PBE+D3(BJ) run on ordered W0.75Mo0.25S1.75Se0.25 (space group #156), uniaxially strained by -1.5% along [1-100] finished: lattice constant a = 3.134 Å, lattice constant c = 24.45 Å, density = 7.522 g/cm³, mean distance to the nearest neighbour = 2.405 Å, shortest distance from S to its first shell of neighbours = 2.383 Å, longest distance from S to its first shell of neighbours = 2.411 Å
GGA-PBEsol run on LaVO2S (space group #123) finished: lattice constant a = 3.915 Å, lattice constant c = 4.606 Å, density = 5.972 g/cm³, mean distance to the nearest neighbour = 2.189 Å, shortest distance from V to its first shell of neighbours = 1.958 Å, longest distance from V to its first shell of neighbours = 1.958 Å
GGA-PBEsol run on ordered Ge1.5Si1.5N4 (space group #5), -2% (010) biaxial strain finished: lattice constant a = 9.182 Å, lattice constant b = 6.792 Å, lattice constant c = 6.447 Å, density = 4.793 g/cm³, mean distance to the nearest neighbour = 1.754 Å, shortest distance from N to its first shell of neighbours = 1.721 Å
GGA-PBEsol run on InAlAsBi (space group #25), -2% (100) biaxial strain finished: lattice constant a = 4.411 Å, lattice constant b = 4.324 Å, lattice constant c = 6.098 Å, density = 6.078 g/cm³, mean distance to the nearest neighbour = 2.593 Å, shortest distance from As to its first shell of neighbours = 2.525 Å
GGA-PBE run on Li6ZnO4 (space group #137), +0.5% (001) biaxial strain finished: lattice constant a = 6.602 Å, lattice constant c = 4.668 Å, density = 2.792 g/cm³, mean distance to the nearest neighbour = 1.946 Å, shortest distance from O to its first shell of neighbours = 1.916 Å, longest distance from O to its first shell of neighbours = 2.126 Å
GGA-PBEsol run on WMoN3F3 (space group #8) finished: lattice constant a = 7.809 Å, lattice constant b = 7.985 Å, lattice constant c = 3.944 Å, density = 5.117 g/cm³, mean distance to the nearest neighbour = 1.854 Å, β of the conventional cell = 90.68 °
GGA-PBEsol run on Ti3GeO8 (space group #156), -1% (11-20) biaxial strain finished: lattice constant a = 5.824 Å, lattice constant c = 9.466 Å, density = 2.032 g/cm³, mean distance to the nearest neighbour = 1.778 Å, shortest distance from O to its first shell of neighbours = 1.751 Å, longest distance from O to its first shell of neighbours = 1.805 Å
GGA-PBE run on ferroelectric LiTaO3 (space group R3c), -0.75% uniaxial strain along [11-20] finished: lattice constant a = 5.186 Å, lattice constant c = 13.95 Å, density = 7.264 g/cm³, mean distance to the nearest neighbour = 1.946 Å, shortest distance from Ta to its first shell of neighbours = 1.918 Å, longest distance from Ta to its first shell of neighbours = 2.100 Å; vs experiment: unstrained LiTaO3 (R3c): a = 5.154, c = 13.784 Å (298 K, melt Ta/Li ratio 1.000), density 7.428 g/cm³ (stoichiometric composition)
GGA-PBEsol run on RuCo2Ni2Si10 (space group I4mm), at 8 GPa finished: lattice constant a = 3.729 Å, lattice constant c = 27.13 Å, density = 5.433 g/cm³, mean distance to the nearest neighbour = 2.279 Å, shortest distance from Si to its first shell of neighbours = 2.246 Å, longest distance from Si to its first shell of neighbours = 2.670 Å
GGA-PBE run on Cr3FeSi4 (space group #146), +1.2% (0001) biaxial strain finished: lattice constant a = 6.555 Å, lattice constant c = 7.795 Å, density = 5.567 g/cm³, mean distance to the nearest neighbour = 2.316 Å, shortest distance from Si to its first shell of neighbours = 2.233 Å, longest distance from Si to its first shell of neighbours = 2.891 Å
GGA-PBEsol run on rhombohedral AgBiSe2 (space group R-3m), +2.4% uniaxial strain along [11-20] finished: lattice constant a = 4.140 Å, lattice constant c = 19.04 Å, density = 8.250 g/cm³, mean distance to the nearest neighbour = 2.826 Å, shortest distance from Se to its first shell of neighbours = 2.785 Å, longest distance from Se to its first shell of neighbours = 2.961 Å; vs experiment: unstrained AgBiSe2 (P-3m1): density 7.95 g/cm³ (300 K, X-ray density); unstrained AgBiSe2 (R-3m): a = 4.165, c = 19.793 Å (diffraction)
GGA-PBEsol run on CaAgGaSb2 (space group #156), +1% (0001) biaxial strain finished: lattice constant a = 4.566 Å, lattice constant c = 7.294 Å, density = 5.815 g/cm³, mean distance to the nearest neighbour = 2.801 Å, shortest distance from Ca to its first shell of neighbours = 3.115 Å, longest distance from Ca to its first shell of neighbours = 3.965 Å